Calculated properties

B2 CoFe (Pm-3m) | r²SCAN | magnetization M: 2.40 μ_B/atom [expt.: saturation moment per atom 2.4 μB (nearly complete atomic order)]
WNbS3Te (P3m1), Ta dopant on a Nb site, on 1 of 4 sublattice sites | PBE+D3(BJ) | substitution energy E_sub: 0.16 eV
NaMnFeAs2 (Cmme) | r²SCAN | average DOS within approximately ±0.4 eV of the Fermi level: 0.548 states/eV per atom | spin polarization near the Fermi level: -0.17 % | maximum local spin moment: 2.613 μ_B
LaIn2N3 (P-3m1), neutral N interstitial, 24-atom cell, from the pure elements | LDA (remark: doubtful: it includes the strain energy of another functional's geometry) | E_f: 1.68 eV
IrPtO4 (Cmmm), (1 0 0) face, 12.9 Å thick film | GGA-PBE | γ_surf: 0.87 J m-2
SiSn (P63/mmc), (11-20) face, 5.7 Å thick film | GGA-PBEsol | γ_surf: 0.71 J m-2
PtCuAl4 (P4/mmm) | PET-MAD-S 1.6 (machine-learned potential) | average volume per atom: 16.7 Å³ per atom
W4Se5Te3 (Cm), P substituting for Se (site 4 of 5), 1 in 10 | GGA-PBE | computed width of the largest electronic gap close to EF: 0.350 eV | computed HOMO-LUMO gap: 0.000 eV
KLiAu2S2 (Amm2) | GGA-PBE | average volume per atom: 26.6 Å³ per atom
CsI3 (Pnma) | GGA-PBE | a-axis lattice constant: 11.27 angstrom | b-axis lattice constant: 7.242 angstrom | unit-cell parameter c: 10.49 angstrom [expt.: a = 11.09, b = 6.86, c = 9.98 Å (diffraction, on the paper's own axes)]
NaLi5ZnGa2 (Cm) | GGA-PBEsol | average DOS within approximately ±0.4 eV of the Fermi level: 0.381 states/eV per atom | formation energy referenced to the C2/m phases of Na6ZnGa2 and Li6ZnGa2: 14.56 meV atom⁻¹
NiAl2 (P-3m1) | LDA | ΔEf: -0.33 eV per atom
BaSr2Cl6 (P-6) | rSCAN (remark: doubtful: it includes the strain energy of another functional's geometry) | ΔEf: -2.85 eV per atom
YScInN3 (I4mm), (1 1 0) face, 9.4 Å thick film | GGA-PBEsol | ionization energy: 3.74 eV
CrTiS4 (Cmmm), neutral Ti vacancy defect, 24 atoms/cell | GGA-PBE | average outward breathing displacement of the defect's nearest neighbours: 0.048 angstrom | largest atomic shift in the host crystal: 0.220 angstrom
BiCuSeO (P4/nmm) | HSE06 | computed VBM–CBM gap: 1.07 eV [expt.: optical gap 0.8 eV (at room temperature, by diffuse reflectance, on a powder)]
BaSrTiNbO6 (F-43m) | MACE-MPA-0 (machine-learned potential) | polycrystalline transverse sound velocity: 3.940 km/s | Debye temperature derived from elastic moduli: 549.8 K
InAlPAs (Pmm2) | GGA-PBE | computed VBM–CBM gap: 0.51 eV
InGaNAs (P3m1), (11-20) surface, 3.8 Å film | GGA-PBE | conduction band minimum below the vacuum level: 3.22 eV
beta-GaSe (P63/mmc), 2D form, 1L | PBE+D4 | ionization energy: 5.92 eV [expt.: GaSe (phase not stated): ionisation energy 5.4 eV]
GaAl4P4As (Cm), (0 1 0) face, 5.9 Å thick film | LDA | ionization energy: 5.69 eV
WSiO4 (I41md), (1 1 0) face, 4.3 Å thick film | GGA-PBE | computed direct band gap: 0.656 eV
Zn2SSe (R3m), (11-20) face, 5.8 Å thick film | HSE06@PBE | computed VBM–CBM gap: 3.14 eV
RuCuAl4 (P4/nmm), (1 0 0) face, 10.3 Å thick film | GGA-PBE | γ_surf: 1.33 J m-2